First-principles data

At the DFT-r2SCAN level, Ca1 O3 Si1 (R-3c) shows a calculated smallest direct gap of 4.463 eV.
At the GFN1-xTB (tight binding) level, c-BP (-2.4% uniaxial strain along [111]) shows a calculated smallest direct gap of 2.964 eV. Experimentally, BP (F-43m) has a smallest direct gap of 4.25 eV (film, photo- and electroreflectance).
According to DFT-HSE06, half-Heusler LuAuSn (on the lattice of ScAuSn) has a calculated smallest direct gap of 1.907 eV.
According to GW (G₀W₀@PBE), alpha-quartz BeF2 (P3121) has a calculated smallest direct gap of 13.14 eV.
According to DFT-PBE, layered LiRhO2 has a calculated smallest direct gap of 1.481 eV.
According to HSE06@PBE, NaCl-type SrO (-1% biaxial strain in the (111) plane) has a calculated smallest direct gap of 5.066 eV. Measurements on unstrained SrO (NaCl type, Fm-3m) find a smallest direct gap of 5.79 eV (single crystal, 2 K, direct gap at X point).
At the B3LYP level, Al1 Ga1 In2 N4 (P-42m) shows a calculated smallest direct gap of 2.304 eV.
At the DFT-HSE06 level, Al3 B1 N2 P2 (P-4m2) shows a calculated smallest direct gap of 1.279 eV.
According to AM05, rutile ZnF2 (P42/mnm) (at 12 GPa) has a calculated smallest direct gap of 3.701 eV. Measurements on ZnF2 (P42/mnm) at ambient pressure find a band gap of 7.0 eV.
According to DFT-PBEsol, zinc-blende GaP (F-43m) (-3% biaxial strain in the (111) plane) has a calculated smallest direct gap of 1.878 eV. Experimentally, unstrained GaP (F-43m) has a smallest direct gap of 2.9 eV (extrapolated to 0 K, photoconductivity).
According to HSE06@PBE, zincblende ZnO (-1.2% biaxial strain in the (001) plane) has a calculated smallest direct gap of 2.437 eV. Experiment gives unstrained ZnO (zinc blende, F-43m) a band gap of 3.27 eV.
At the DFT-r2SCAN level, oldhamite (CaS) (-0.8% biaxial strain in the (111) plane) shows a calculated smallest direct gap of 3.585 eV. As measured, unstrained CaS (NaCl type, Fm-3m) has a smallest direct gap of 5.34 eV (single crystal, 2 K, direct gap at X point).